Compound	Symmetry	System	Theory	Remark	Result	lab value
tetragonal NdTeF	P4/nmm	-	SevenNet-l3i5 (machine-learned potential)	-	cell volume per atom 22.7 Å^3/atom	-
Au2Ag3NiIn2	Amm2	-	DFT-LDA	-	DOS near EF (about ±0.2 eV) 0.383 states/eV per atom	-
monoclinic intermetallic PdCu2Sn4	C2/m	-	DFT (PBEsol)	-	lowest zone-center optical phonon frequency (negative if imaginary) 66.24 cm^-1	-
cubic intermetallic Re3Ir	Pm-3m	-	LDA+SOC	-	DOS near EF (about ±0.2 eV) 0.736 states/eV per atom; Fermi velocity averaged over the Fermi surface 5.341 10⁵ m/s	-
cubic intermetallic Nb15In	Pm-3m	-	r2SCAN meta-GGA	-	cell volume per atom 18.2 Å^3/atom	-
rhombohedral NaLiGeTeO6	R3	-	evGW0@r2SCAN	-	calculated Eg (direct) 6.802 eV	-
cubic intermetallic WNiCoCu	F-43m	with the lattice vectors of WRhCoCu	r2SCAN meta-GGA	doubtful	total magnetic moment per atom 0.50 μ_B/atom	-
triclinic AlGa3TeSeS2	P1	P1-ordered, unlike-pair fraction 50%	BEEF-vdW	doubtful: it includes the strain energy of another functional's geometry	formation energy per atom -0.60 eV/atom	-
tetragonal La4Cu4O4SSe3	P4mm	-0.8% strain applied along the [110] axis	HSE06 hybrid DFT	-	calculated Eg (direct) 2.772 eV; mh* (harmonic average over directions) 0.632 m₀	-
rhombohedral intermetallic Ru3Ni2	R-3m	with the lattice vectors of Co3Ni2	DFT (PBEsol)	-	DOS near EF (about ±0.2 eV) 1.225 states/eV per atom; DOS spin polarization near EF -5.98 %; maximum spin magnetic moment on a single atom 0.106 μ_B	-
rhombohedral CdSnO3 (cadmium tin oxide)	R-3c	-	r2SCAN meta-GGA	-	strong-absorption onset (α = 10 μm⁻¹) 3.369 eV; reflectance at 589 nm 14.97 %; refractive index n (λ = 589 nm) 2.261; 589 nm extinction coefficient 0.050; refractive index n (λ = 193 nm) 2.309; 193 nm extinction coefficient 0.750	-
trigonal Cd3Zn3Se5Te	P3m1	-	SCAN0	-	strong-absorption onset (α = 10 μm⁻¹) 3.909 eV; reflectance at 589 nm 18.20 %; refractive index n (λ = 589 nm) 2.488; 589 nm extinction coefficient 0.001; refractive index n (λ = 193 nm) 2.673; 193 nm extinction coefficient 1.762	-
Si7C	Pm	at 2.5 GPa	DFT (PBEsol)	-	DOS near EF (about ±0.2 eV) 0.101 states/eV per atom	-
hexagonal LuGaO3 (lutetium gallium oxide)	P63/mmc	-	DFT (PBEsol)	-	formation energy per atom -2.80 eV/atom	-
monoclinic In6CN2	C2/m	-	r2SCAN meta-GGA	-	DOS near EF (about ±0.2 eV) 0.218 states/eV per atom; isotropic shear modulus μ (Hill approximation) 39.01 GPa; VRH-averaged elastic modulus E 101.8 GPa; Poisson's ratio from the Hill-averaged bulk and shear moduli 0.305; longitudinal wave speed cL in a polycrystal 4.229 km/s; transverse acoustic velocity vT in polycrystalline form 2.241 km/s	-
Pt2PdCo3	P3m1	-	EAM (force field)	-	bulk modulus 211 GPa	-
AuCu3-type TmIn3	-	-	r2SCAN meta-GGA	-	DOS near EF (about ±0.2 eV) 1.920 states/eV per atom; Fermi velocity averaged over the Fermi surface 2.164 10⁵ m/s; DOS spin polarization near EF -78.18 %; maximum spin magnetic moment on a single atom 1.421 μ_B	-
tetragonal intermetallic NbW7	P4/mmm	P = 4 GPa	GFN1-xTB (tight binding)	-	cell volume per atom 16.5 Å^3/atom	-
Al6As5Sb	P3m1	-	HSE06 hybrid DFT	-	calculated Eg (direct) 1.609 eV	-
NaUO3	Pm-3m	-	r2SCAN meta-GGA	-	cell volume per atom 15.6 Å^3/atom	NaUO3 (Pnma): volume = 14.11 Å³/atom (diffraction)
monoclinic C7H3IN4	P21	-	r2SCAN+D3(BJ)	-	minimum first-shell coordination distance d_min of H 1.080 Å; longest H–X distance (X = first-shell neighbor) 1.082 Å	-
cubic intermetallic LaYMn2Al6	Fm-3m	-	MACE-MPA-0 (machine-learned potential)	-	bulk modulus 91 GPa	-
tetragonal intermetallic NiMo8	I4/mmm	-	HSE06 hybrid DFT	-	formation energy per atom 0.16 eV/atom	-
chalcopyrite CuGaSe2	I-42d	+1.6% (110) biaxial strain	PBE0	-	strong-absorption onset (α = 10 μm⁻¹) 2.902 eV; reflectance at 589 nm 26.42 %; refractive index n (λ = 589 nm) 3.090; 589 nm extinction coefficient 0.265; refractive index n (λ = 193 nm) 2.747; 193 nm extinction coefficient 1.702	unstrained CuGaSe2 (I-42d): refractive index = 2.74 (single crystal, at 2480 nm)
tetragonal intermetallic MnCo3Pd2Ni2	P-4m2	-	r2SCAN meta-GGA	-	DOS near EF (about ±0.2 eV) 0.595 states/eV per atom; DOS spin polarization near EF -55.35 %; isotropic shear modulus μ (Hill approximation) 74.22 GPa; VRH-averaged elastic modulus E 195.9 GPa; C11 224.4 GPa; C12 151.3 GPa	-
CaYCo2Ga	Imm2	-	r2SCAN meta-GGA	-	formation energy per atom -0.11 eV/atom	-
cubic LaSm3N4 (lanthanum samarium nitride)	Pm-3m	-	DFT (PBEsol)	doubtful: the average over energy may be far from the value at the Fermi level itself, and can even change the other way	DOS near EF (about ±0.2 eV) 2.489 states/eV per atom	-
monoclinic LiH4PCO3	P21/c	-	r2SCAN+D3(BJ)	-	electron effective mass 0.61 m₀	-
orthorhombic Cs2CdClI3	Immm	-	PET-OMat-S (machine-learned potential)	-	cell volume per atom 45.8 Å^3/atom	-
RbAgC2	P42/mmc	-	PBEsol+D3	-	cell volume per atom 25.6 Å^3/atom	-
monoclinic SrMnCl4 (strontium manganese chloride)	P2/m	parallel (FM) spin order	r2SCAN+rVV10	-	maximum spin magnetic moment on a single atom 4.545 μ_B	-
trigonal intermetallic Ru3PtNi2	P3m1	-	DFT (PBEsol)	-	unit-cell edge length a 2.670 Å; c-axis lattice parameter 12.48 Å; mass per unit volume 13.27 g/cm^3; mean NN distance 2.535 Å	-